At the PBE level, the (11-20) face of molybdenum nitride Mo2N (R-3m) (5.8 Å film) shows a WF of 4.05 eV. As measured, Mo2N (phase not stated) has a work function of 5.33 eV.
According to PBE, the (10-10) face of delafossite CuInO2 (3.9 Å film) has a WF of 5.41 eV.
According to PBEsol, the (001) face of rock-salt HfC (6.9 Å film) has a WF of 3.95 eV. In experiments on HfC (Fm-3m), the work function is 4.63 eV.
At the PBE level, the (0001) surface of WMo3 (R-3m) (5.5 Å film) shows a WF of 4.05 eV.
At the LDA level, the (100) face of intermetallic TaNiAl2 (I-4m2) (5.7 Å film) shows a WF of 4.22 eV.
According to PBEsol, the (110) face of TeSe (P4/mmm) (14.3 Å film) has a WF of 4.69 eV.
At the revPBE level, an isolated sheet of iron nickel iodide FeNiI4 shows a WF of 4.81 eV.
According to PBE, the (100) face of intermetallic AgCu2Sn (Ama2) (6.7 Å film) has a WF of 4.46 eV.